With GFN1-xTB (tight binding), we obtain for ZrMoS4 in P-6m2 (remark: doubtful: it relaxed to a cell whose proportions differ from the given one's by over 8%) a C33 of 76.10 GPa and a C44 of 7.13 GPa.
With DFT (PBEsol), we obtain for Ag2CuAl in P4/mmm (at p = 16 GPa) a wavenumber of the lowest-lying optical phonon at the Brillouin zone centre (negative if imaginary) of 121.5 cm⁻¹.
With DFT (PBE), we obtain for MnIn2O4 in Fd-3m (+0.75% biaxial strain in the (001) plane) an atomic volume of 13.6 Å³/atom.
With r2SCAN+D3(BJ), we obtain for In3GaTe4 in Pm an atomic volume of 34.4 Å³/atom.
Calculations on In4Ga3P2As5 in R3m with DFT (PBE) yield an atomic volume of 26.2 Å³/atom.
With DFT (PBE), we obtain for θ-Al2O3 in C2/m (under biaxial strain of +3% in the (001) plane, other dimensions fixed) an E_strain of 22.45 meV atom⁻¹ and an average in-plane stress (tensile positive) of 11.81 GPa.
Calculations on ZrTi6N7 in C2/m (-1.6% biaxial strain parallel to (001)) with PET-OMAD-S (machine-learned potential) yield an E_strain of 7.532 meV atom⁻¹ and an average in-plane stress (tensile positive) of -7.933 GPa.
With r2SCAN meta-GGA, we obtain for ordered W0.5Mo0.5N in Cc a shortest N–neighbor distance in the first coordination shell of 2.136 Å and a distance from N to its farthest first-shell neighbor of 2.261 Å.
With PBE+U, we obtain for NaVFeF7 in Cmcm a unit-cell parameter a of 6.413 Å, a cell parameter along the b axis of 10.24 Å and a lattice parameter c of 7.832 Å.
Calculations on HfZrTiN3 in P3m1 (-3% biaxial strain parallel to (0001)) with revPBE (remark: doubtful: the k-mesh, or the interpolation on it, may be too coarse) yield a density of states N(E) averaged over approximately EF ± 0.2 eV of 0.331 states/eV per atom.
Calculations on MgZnSn2O6 in R3 (+3.6% biaxial strain in the (0001) plane) with DFT (PBEsol) yield a strain along the (0001) plane normal of -2.786 %.
Calculations on TaNb2W3C5 in Cm (+1% biaxial strain parallel to (010)) with DFT (PBEsol) yield a density of states N(E) averaged over approximately EF ± 0.4 eV of 0.395 states/eV per atom, an E_strain of 3.519 meV atom⁻¹ and an average in-plane stress (tensile positive) of 5.483 GPa.
With DFT (PBE), we obtain for zinc-blende Sn0.5Ge0.5 (-0.5% biaxial strain parallel to (110)) a ρ_calc of 5.314 g/cm^3, a nearest-neighbor distance averaged over all atoms of 2.685 Å, a shortest Ge–neighbor distance in the first coordination shell of 2.685 Å, a distance from Ge to its farthest first-shell neighbor of 2.690 Å and a strain along the (110) plane normal of 0.318 %.
Calculations on GeSb2S2Te2 in R3m with LAK (remark: doubtful: it includes the strain energy of another functional's geometry) yield a heat of formation of 0.15 eV/atom.
Calculations on HfMo2N3 in P-3m1 with DFT-LDA (remark: doubtful: it includes the strain energy of another functional's geometry) yield a heat of formation of -1.32 eV/atom.
Calculations on ordered SbP0.5As1.5Ga in R3m with DFT (PBEsol) yield a density of states N(E) averaged over approximately EF ± 0.2 eV of 0.291 states/eV per atom.
With PBE+D3(BJ), we obtain for BiTaS2Se2 in P3m1 a C33 of 46.11 GPa and a C44 of 6.04 GPa.
Calculations on In4AlGaPAs5 in Cm with HSE06@PBE yield a theoretical energy band gap of 0.82 eV.
Calculations on SrCoTeO2 in P4/mmm with PET-OMat-S (machine-learned potential) yield a highest Γ-point phonon frequency of the simulation cell of 263.2 cm⁻¹.
With vdW-DF-cx, we obtain for CaPd5 in P6/mmm a density of states N(E) averaged over approximately EF ± 0.2 eV of 0.880 states/eV per atom.
With DFT-LDA, we obtain for hcp Co in P63/mmc (+2% uniaxial strain along [0001], other dimensions held) a net spin moment of 1.54 μB/atom. As measured, unstrained Co (P63/mmc) has a saturation moment per atom of 1.71 μB.
With DFT (PBEsol), we obtain for NdOBr in Cmme (+1.5% strain along [100], no Poisson relaxation) a highest spin magnetic moment among all atomic sites of 2.833 Bohr magnetons, an E_strain of 1.789 meV atom⁻¹ and a uniaxial stress (tension positive) of 2.149 GPa.
With DFT (PBEsol), we obtain for hexagonal NiSb a heat of formation of -0.18 eV/atom. In the lab, NiSb (P63/mmc) shows a formation enthalpy of -70.61 kJ/mol, or -0.3659 eV/atom (powder, 298 K, high-temperature direct synthesis calorimetry).
Calculations on LiAuI4 in P2_1/c with DFT-LDA yield an electron effective mass m* of 0.61 m₀.